formula & symmetry & case & functional & remark & volume [Å³ per atom] & expt. \\
\hline
ReNi8 & No. 139 & - & HSE & - & 10.8 & - \\
ZrHf3Al2C2 & No. 156 & - & PET-OMAD-S (machine-learned potential) & - & 16.4 & - \\
LaNi3Rh2 & Cmmm & - & r²SCAN & - & 15.2 & - \\
ZnSe & No. 160 & - & HSE & - & 23.2 & ZnSe (F-43m): volume 22.55 Å³/atom (diffraction) \\
CsK2Tl3I6 & Cm & - & SG4 & - & 44.9 & - \\
NaCl-type NaBr & - & - & TM & - & 25.2 & volume 26.65 Å³/atom (305 K, diffraction) \\
Hf2ZnN & P63/mmc & at 4.5 GPa & SCAN+rVV10 & - & 14.7 & - \\
chalcopyrite AgGaS2 & I-42d & - & SevenNet-l3i5 (machine-learned potential) & - & 22.2 & volume 21.30 Å³/atom (diffraction) \\
Ti2LiAl3 & No. 65 & - & DFT-LDA & - & 15.1 & - \\
AgCuCdGeS4 & No. 82 & - & HSE & - & 21.6 & - \\
Sc3CoNiZn & No. 139 & - & HISS & doubtful: the cells may be in different spin or electronic states, so their differences needn't come from the stated change & 16.3 & - \\
Ge2SnSSe2 & No. 107 & - & r²SCAN & - & 23.9 & - \\
Mg2HgZnTe2S2 & No. 42 & - & vdW-DF2 & - & 30.0 & - \\
fluorite-type HgF2 & - & - & r²SCAN & - & 14.3 & volume 14.17 Å³/atom (diffraction) \\
HfPt2Ga & No. 194 & - & GGA-PBEsol & - & 16.8 & - \\
t-Se & - & - & r2SCAN+D3(BJ) & - & 27.1 & volume 26.10 Å³/atom (diffraction) \\
KTlPbI4 & No. 8 & - & N12 & - & 44.7 & - \\
SrMg5P4 & P-3m1 & - & vdW-DF & - & 22.3 & - \\
Nb4Ni4SiGe3 & No. 107 & - & GGA-PBEsol & - & 13.9 & - \\
As3Se2 & No. 166 & - & HSE & doubtful: it relaxed to a cell whose proportions differ from the given one's by over 8% & 23.0 & - \\
GaAl3As3Bi & No. 160 & - & PET-OMAD-S (machine-learned potential) & - & 24.9 & - \\
Sc2InAlN4 & No. 6 & - & PET-OMAD-S (machine-learned potential) & - & 13.4 & - \\
MoCoRh5Pb & No. 47 & - & r²SCAN & - & 14.5 & - \\
K3Tl2InO6 & No. 12 & - & GGA-PBEsol & - & 15.2 & - \\